Simulation summary

monoclinic Y5InN6 (yttrium indium nitride) in P2/m
functional: DFT (PBEsol)
volume: 14.0 Å³ per atom

orthorhombic W2MoSi6 (tungsten molybdenum silicide) in C222, [100] axis strained uniaxially by +0.75%
functional: DFT (PBEsol)
volume: 13.4 Å³ per atom

trigonal InB3N3As in P3m1
functional: DFT (PBEsol)
density: 4.566 g/cm³
mean distance to the nearest neighbour: 1.660 Å
lattice constant a: 2.707 Å
lattice constant c: 15.14 Å
mean distance from the B site to its first shell of neighbours: 1.675 Å

cubic TiWNi4 intermetallic in F-43m
functional: DFT (PBE)
density: 10.39 g/cm³
mean distance to the nearest neighbour: 2.495 Å
lattice constant a: 6.681 Å
mean distance from the Ni site to its 6 nearest neighbours: 2.362 Å

Rh2O3(II)-type In2O3, under +4.5% shear between [010] and [100]
functional: HSE06@PBE
calculated smallest direct gap: 2.139 eV
measured: unstrained In2O3 (Ia-3): band gap = 2.6 eV

SnPb2SeTe2 in P-3m1, -1.2% uniaxial strain along [11-20]
functional: r2SCAN meta-GGA
volume: 32.0 Å³ per atom

hexagonal close-packed Mg, (0001) biaxial strain, ε = +2%
functional: DFT (PBEsol)
calculated band gap: 0.00 eV
measured: unstrained Mg (hex, P63/mmc): band gap = 0 eV (a metal, no gap)

γ-Ca2SiO4 in Pnma, -4.5% biaxial strain in the (001) plane
functional: r2SCAN meta-GGA
lattice constant a: 10.73 Å
lattice constant b: 6.460 Å
lattice constant c: 5.261 Å
density: 3.138 g/cm³
mean distance to the nearest neighbour: 1.812 Å
shortest distance from Si to its first shell of neighbours: 1.626 Å
measured: Ca2SiO4 (Pnma): a = 11.371, b = 6.782, c = 5.091 Å (diffraction, on the paper's own axes); unstrained Ca2SiO4 (γ, Pnma): density = 2.97 g/cm³ (298 K)

cubic ScBa2BiO6 (scandium barium bismuth oxide) in Fm-3m, P4/mmm atomic arrangement with 100% mixed pairs
functional: AM05
remark: doubtful
hole mass (harmonic mean over directions): 1.154 m_e

orthorhombic HfTi7Si8 (hafnium titanium silicide) in Pmmm, [010] axis strained uniaxially by -0.8%
functional: DFT (PBEsol)
density of states within about 0.4 eV of the Fermi level: 0.592 states/eV per atom
energy relative to the unstrained cell: 0.497 meV/atom
uniaxial stress, positive in tension: -1.308 GPa

trigonal Pb2MgS2Se in P-3m1, (0001) biaxial strain, ε = +2%
functional: GW (G₀W₀@LDA)
calculated smallest direct gap: 1.224 eV

cubic Ta2WOs intermetallic in Fm-3m
functional: DFT (PBEsol)
density of states within about 0.2 eV of the Fermi level: 0.273 states/eV per atom
mean Fermi velocity: 4.884 10⁵ m/s